Calculated properties

| crystal | symmetry | case | experiment | functional | remark | result |
|---|---|---|---|---|---|---|
| Y3InS6 | Cmc21 | -2.25% uniaxial strain along [100], other dimensions held | - | r2SCAN | - | energy difference ΔE with respect to the unstrained lattice 5.486 meV per atom; axial stress under uniaxial loading (tensile positive) -3.262 GPa |
| intermetallic TiVAl | No. 107 | on the lattice of CoVAl | - | optB88-vdW | - | density of states within about 0.2 eV of the Fermi energy 1.304 states/eV per atom; average electron speed at the Fermi level 1.923 10⁵ m/s; degree of spin polarisation around EF 22.01 %; largest atomic spin magnetic moment 0.299 Bohr magnetons |
| CdBaAsF | No. 129 | - | - | SevenNet-0 (machine-learned potential) | - | softest optical mode frequency at q = 0 (negative if unstable) 43.28 cm^-1 |
| Al3B5N6Sb2 | No. 6 | - | - | rev-vdW-DF2 | - | ΔHf -0.31 eV atom⁻¹ |
| ordered PbS0.75Te0.25 | No. 15 | - | - | HSE06 | - | theoretical band gap 0.80 eV |
| PdV2S6 (palladium vanadium sulfide) | No. 12 | - | - | SevenNet-l3i5 (machine-learned potential) | doubtful: it includes the strain energy of another functional's geometry | ΔHf -0.57 eV atom⁻¹ |
| intermetallic TaAu2Pd | No. 59 | - | - | WC | - | ΔHf -0.24 eV atom⁻¹ |
| Sc5InN6 (scandium indium nitride) | No. 123 | - | - | r2SCAN | - | directionally averaged hole effective mass (harmonic mean) 0.385 m_0 |
| MgGa2Te4 | C2 | - | - | r2SCAN | - | median energy of optical transitions 4.557 eV; energy relative to the ordered I-42m structure -20.45 meV per atom |
| Fe4Sb5O13 | P-1 | - | - | HISS | not the ground state | largest atomic spin magnetic moment 4.247 Bohr magnetons |
| C8H26Al2N4 | No. 2 | at 1.5 GPa | - | LDA | doubtful | directionally averaged hole effective mass (harmonic mean) 2.961 m_0 |
| AuAgS4 (gold silver sulfide) | No. 13 | - | - | PBEsol | - | ΔHf -0.06 eV atom⁻¹ |
| cubic SnK2Cl6 | No. 225 | - | bulk modulus 14.3 GPa | r2SCAN | - | incompressibility 17 GPa |
| intermetallic Pt2NiAg3 | No. 12 | - | - | EAM (force field) | - | softest optical mode frequency at q = 0 (negative if unstable) 73.87 cm^-1 |
| intermetallic U2Mn | No. 191 | - | - | PBEsol | - | longitudinal acoustic velocity (polycrystalline average) 4.300 km s⁻¹; transverse sound velocity vt of the polycrystalline aggregate 2.518 km s⁻¹; Debye temperature from elastic constants 330.4 K |
| Cu2ZnGeSe4 | No. 82 | - | - | PBEsol | - | reflectance at 589 nm 27.09 %; real part of the complex refractive index at 589 nm 2.892; k (589 nm) 0.848; real part of the complex refractive index at 193 nm 1.966; k (193 nm) 2.214 |
| C4H6I2N2Zn | Cmcm | at 2 GPa | - | HSE06+D3 | - | theoretical minimum direct band gap 4.907 eV |
| Zr4Ni | I4/mmm | - | - | SevenNet-0 (machine-learned potential) | without LO-TO splitting | highest-frequency Γ mode without LO–TO splitting 163 cm^-1 |
| TaSrNO2 | No. 99 | - | - | HISS+SOC | - | atomic volume 13.2 Å3/atom |
| In6S4Se2Te3 | No. 8 | - | - | r2SCAN+D3(BJ) | doubtful: the gap is so narrow that the bands may be crossed or inverted | theoretical band gap 0.14 eV |
| ordered Ga0.2Al0.8As0.4Sb0.6 | No. 119 | -0.5% biaxial strain in the (001) plane | - | r2SCAN+D4 | - | directionally averaged hole effective mass (harmonic mean) 0.204 m_0; energy difference ΔE with respect to the unstrained lattice 0.412 meV per atom; ⟨σ∥⟩ (tension positive) -0.500 GPa |
| TiS2 | Pa-3 | - | TiS2 (P-3m1): formation enthalpy -407.1 kJ/mol (298 K) | rev-vdW-DF2 | - | ΔHf -1.18 eV atom⁻¹ |
| NaTaF6 (sodium tantalum fluoride) | No. 225 | +2% biaxial strain in the (111) plane | - | DD-r2SCANH | - | theoretical band gap 13.10 eV |
| rutile TiO2 | No. 136 | - | smallest direct gap 3.2 eV (rutile) | GW (G0W0@PBEsol) | - | theoretical minimum direct band gap 3.348 eV |
| KTiTe2 (potassium titanium telluride) | No. 160 | - | - | LDA | doubtful | ΔHf -0.86 eV atom⁻¹ |
| Sc2In3YSb6 (scandium indium yttrium antimonide) | No. 156 | - | - | HSE06 | doubtful: it includes the strain energy of another functional's geometry | ΔHf -0.50 eV atom⁻¹ |
| C4H10N4Se2 | No. 2 | at 4 GPa | - | rVV10 | doubtful | directionally averaged hole effective mass (harmonic mean) 1.459 m_0 |
| CoRu2Sb (cobalt ruthenium antimonide) | No. 225 | - | - | r2SCAN | - | density of states within about 0.2 eV of the Fermi energy 0.898 states/eV per atom; average electron speed at the Fermi level 2.594 10⁵ m/s; degree of spin polarisation around EF -12.24 %; Voigt–Reuss–Hill shear modulus 96.78 GPa; isotropic Young's modulus in the Voigt–Reuss–Hill (VRH) scheme 254.2 GPa; C11 329.1 GPa |
| TaSi2 (tantalum silicide) | No. 62 | - | TaSi2 (P6222): formation enthalpy -119.3 kJ/mol (298 K) | LDA | - | ΔHf -0.45 eV atom⁻¹ |
| FeRh3Al2 | P4/mmm | -1.6% biaxial strain in the (001) plane | - | PBEsol+DMFT | - | largest paramagnetic-state d-shell local moment at long times 2.898 Bohr magnetons; highest instantaneous on-site magnetic moment of the d electrons 3.039 Bohr magnetons |
| Cs2CaPbBr6 (cesium calcium lead bromide) | No. 225 | - | - | HSE06 | - | ΔHf -1.82 eV atom⁻¹ |
| ZrVSi | P-62m | - | ZrVSi (P4/nmm): volume 16.41 Å³/atom (diffraction) | r2SCAN | - | atomic volume 16.6 Å3/atom |